First-principles data

MnPdNi2 [I4/mmm]; SevenNet-0 (machine-learned potential); bulk modulus 135 GPa
VNbN2 [P3m1], at 10 GPa; PBEsol; mean atomic volume 10.8 Å³/atom
YScInN3 [I4mm], +2% biaxial strain in the (100) plane; rev-vdW-DF2 (remark: doubtful); CBM effective mass 0.30 m_e
Pd3Ir2NiSi3 [Pm]; r2SCAN; DOS near EF (about ±0.2 eV) 0.466 states/eV per atom
Al4SbAs3 [P-43m]; PET-OMAD-S (machine-learned potential); bulk modulus 62 GPa
MnSe2 [Pnma]; PET-OMat-S (machine-learned potential); E_f -0.44 eV per atom; vs experiment: MnSe2 (Pa-3): formation enthalpy = -180.5 kJ/mol (single crystal, 298.15 K, recalculated from 630-760 K with estimated heat capacity, emf)
CrMnFe2O6 [P21/m]; r2SCAN; magnetization M 0.10 μB/atom
CsRbCl2 [P-3m1], +3% biaxial strain in the (0001) plane, other dimensions held; PBEsol; minimum optical phonon frequency ω_min at the Γ point (imaginary modes negative) 38.47 cm^-1; mean clamped-ion dielectric constant 2.391
ZnSiN2 [R3m]; PBEsol; E_f -0.60 eV per atom
Hg2SSe [P3m1], +1.2% biaxial strain in the (0001) plane; PBE; total energy per atom referenced to zero strain 2.064 meV/atom; mean biaxial stress (tension positive) 0.948 GPa
ScHfCu2 [P4/mmm], +1% uniaxial strain along [100], other dimensions held; PBEsol; DOS near EF (about ±0.2 eV) 1.128 states/eV per atom; total energy per atom referenced to zero strain 0.590 meV/atom; applied uniaxial stress (σ > 0 for tension) 1.331 GPa
Li3Cd [Fm-3m]; LDA; calculated band-gap energy 0.00 eV
TiPtSi2 [Pmn21], -2% biaxial strain in the (100) plane; PBE; mean atomic volume 14.4 Å³/atom
SnSi11 [C222], at 12 GPa; r2SCAN; largest Sn–ligand distance in the first coordination shell 2.722 angstrom; volume change -9.166 %
HfWO5 [Pmn21], +1% biaxial strain in the (010) plane; PBE; mean atomic volume 14.7 Å³/atom
Cu3Au-type TaIr3, +2.25% biaxial strain in the (001) plane, other dimensions held; WC; DOS near EF (about ±0.2 eV) 0.398 states/eV per atom; average electron speed at the Fermi level 5.733 10⁵ m/s
TiTa2NbO8 [Immm], +2% uniaxial strain along [100]; PBEsol; DOS near EF (about ±0.4 eV) 0.569 states/eV per atom; total energy per atom referenced to zero strain 2.806 meV/atom; applied uniaxial stress (σ > 0 for tension) 3.977 GPa
W2Zr2S3Se5 [P3m1]; GFN1-xTB (tight binding) (remark: doubtful: it relaxed to a cell whose proportions differ from the given one's by over 8%); shear modulus (VRH average) 22.69 GPa; Young's modulus (Voigt–Reuss–Hill average) 59.56 GPa; C11 134.2 GPa; C12 48.47 GPa; C13 16.16 GPa
KF [Fm-3m]; LDA; longitudinal acoustic velocity (polycrystalline average) 5.101 km/s; speed of sound (shear waves, polycrystal) 2.752 km/s; Debye temperature from elastic wave velocities 355.1 K; vs experiment: longitudinal speed of sound = 4.641 km/s (298 K), transverse speed of sound = 2.55 km/s (rock salt, polycrystal), Debye temperature = 335.9 K (from elastic constants, ultrasonic elastic constants at low temperature)
AlGaN2 [P3m1]; LDA (remark: doubtful: it includes the strain energy of another functional's geometry); E_f -1.19 eV per atom
PbSiF6 [R-3]; HSE06@PBE; calculated direct band gap 7.383 eV
InBPBi [Pmm2]; revTPSS (remark: doubtful: it includes the strain energy of another functional's geometry); E_f 0.27 eV per atom
Pd4SiGe3 [Pm]; SevenNet-l3i5 (machine-learned potential); bulk modulus 122 GPa
MgZn4S4Se [R3m], -1.2% biaxial strain in the (0001) plane; PBEsol; harmonic average of the effective mass of holes over crystal directions 0.412 m_e; total energy per atom referenced to zero strain 2.811 meV/atom; mean biaxial stress (tension positive) -1.712 GPa